Computed values

Task: estimate the PBE+D3(BJ) result for TaYSe₂S₄ (space group Pm).
Answer: volume per atom 21.3 Å³/atom

Task: estimate the PBEsol result for GaYO₃ (space group R32).
Answer: bulk elastic modulus 173 GPa

Q: What does HSE06 give for germanium replacing aluminum in AlInP₂ (space group P-4m2) (1 in 8)?
A: The computed widest gap in the density of states around EF is 1.256 eV and the computed HOMO-LUMO gap is 0.000 eV.
When Al0.5In0.5P (alloy, F-43m) is measured, the smallest direct gap is 2.69 eV (film, 5 K).

Task: estimate the PET-OMAD-S (machine-learned potential) result for the (001) surface plane of ReSTe (space group F-43m) (5.1 Å film).
Answer: γ_surf 0.60 J/m^2

Q: What does revPBE give for the (100) surface of TaTiSi2 (space group Cmmm) (3.6 Å film) (remark: doubtful)?
A: The average DOS within approximately ±0.2 eV of the Fermi level is 1.155 states/eV per atom.

Task: estimate the PBE result for rocksalt LiH.
Answer: computed band gap 2.98 eV

Task: estimate the PBEsol result for C38-type AlMnGe.
Answer: lattice parameter along the a axis 3.860 Å and c lattice constant 5.826 Å
As measured, AlMnGe (P4/nmm) has a = 3.914, c = 5.933 Å (Cu2Sb type).

Q: What does PBEsol give for Ti4Al3Si5 (space group Cm)?
A: The volume per atom is 14.6 Å³/atom.

Q: What does vdW-DF-cx give for Cd substituting for Au (site 3 of 3) in AgCuAu3Sn3 (space group Pm) (8.33% Cd)?
A: The average DOS within approximately ±0.4 eV of the Fermi level is 0.403 states/eV per atom.

Q: What does EAM (force field) give for AgAu₂Pt₃ (space group Amm2)?
A: The lowest zone-center optical phonon frequency (negative if imaginary) is 52.95 cm⁻¹.

Q: What does LDA give for a 2D slab of Ge₂Sc₂Se₅ (space group P-3m1) (1 layer)?
A: The electron affinity χ is 5.07 eV.

Task: estimate the optB88-vdW result for MnPS₃ (space group C2/m) (remark: not the ground state; doubtful: it includes the strain energy of another functional's geometry).
Answer: formation enthalpy -0.53 eV per atom